Calculated properties

We ran DFT-LDA on orthorhombic ordered SnS0.5Se0.5 (Pmn2_1) and found that its volume is 24.3 A^3/atom.
We ran rigid-ion Morse (force field) on orthorhombic ordered Si0.25Ge0.75O2 (Immm) (ε_biax = +3% in the (001) plane) and found that its volume is 9.6 A^3/atom.
When monoclinic Ni2Ti2ZrSi3 (Pm) is calculated with vdW-DF, the volume is 15.4 A^3/atom.
We ran PET-MAD-S 1.6 (machine-learned potential) on Ti2NbN3 (Pmmn) and found that its volume is 9.9 A^3/atom.
We ran DFT (PBEsol) on monoclinic chromium(II,III) fluoride (Cr2F5) (C2/c) and found that its volume is 12.6 A^3/atom. Measurements on Cr2F5 (C2/c) find a volume of 12.87 Å³/atom (diffraction).
We ran MEAM (force field) on L12 Co3Ti (Pm-3m) and found that its volume is 11.7 A^3/atom. In the lab, it shows a volume of 11.80 Å³/atom (diffraction).
We ran DFT (PBE) on orthorhombic ordered Ta0.25Nb0.75W (Cmmm) and found that its volume is 17.1 A^3/atom.
When tetragonal AlBiO3 (P4mm) is calculated with MACE-MPA-0+D3(BJ) (machine-learned potential), the volume is 12.0 A^3/atom.
We ran DFT (PBEsol) on cubic AlAgLi2 (F-43m) and found that its volume is 15.2 A^3/atom. When AlAgLi2 (F-43m) is measured, the volume is 16.00 Å³/atom (diffraction).
When hcp nickel is calculated with DFT-LDA, the volume is 10.1 A^3/atom. As measured, Ni (Fm-3m) has a volume of 10.94 Å³/atom (diffraction).
We ran r2SCAN meta-GGA on orthorhombic GeNb3C3Sn (Pmm2) and found that its volume is 16.8 A^3/atom.
We ran DFT (PBE) on γ′-GaNi3 and found that its volume is 11.5 A^3/atom.
We ran SevenNet-l3i5 (machine-learned potential) on monoclinic Mg2GeSiO6 (Cc) (ε_[010] = +2.4%, uniaxial) and found that its volume is 11.9 A^3/atom.
We ran SevenNet-0 (machine-learned potential) on tetragonal TiZr2HfO8 (P-4m2) and found that its volume is 11.2 A^3/atom.
We ran MACE-MPA-0 (machine-learned potential) on rhombohedral Fe3Y (R-3m) (ε_biax = +0.8% in the (0001) plane) and found that its volume is 15.7 A^3/atom.
When trigonal AlGa2P3 (P3m1) (ε_[1-100] = +2.4%, uniaxial) is calculated with PET-OMat-S (machine-learned potential), the volume is 21.1 A^3/atom.
We ran DFT (PBEsol) on hexagonal SnPt and found that its volume is 20.0 A^3/atom. Experiment gives it a volume of 19.91 Å³/atom (diffraction).
When rhombohedral Mn2Dy3Be7 (R-3m) is calculated with DFT (PBE), the volume is 14.0 A^3/atom.
When Mg4GeSiO8 (P3m1) is calculated with rigid-ion Morse (force field), the volume is 11.1 A^3/atom.
When orthorhombic AlGaTlSb3 (Imm2) is calculated with DFT (PBEsol), the volume is 31.3 A^3/atom.
When trigonal SnZrTe4 (P-3m1) (ε_biax = +1% in the (0001) plane) is calculated with r2SCAN+D3(BJ), the volume is 32.2 A^3/atom.
We ran r2SCAN meta-GGA on rock-salt zirconium nitride (Fm-3m) and found that its volume is 12.1 A^3/atom. As measured, ZrN (Fm-3m) has a volume of 11.99 Å³/atom (diffraction).
When δ-tungsten mononitride (P-6m2) is calculated with WC, the volume is 10.2 A^3/atom. Experimentally, it has a volume of 10.23 Å³/atom (diffraction).
We ran SevenNet-0 (machine-learned potential) on monoclinic NbMnO2S2 (Pm) (at 8 GPa) (remark: doubtful: it relaxed to a cell whose proportions differ from the given one's by over 8%) and found that its volume is 13.6 A^3/atom.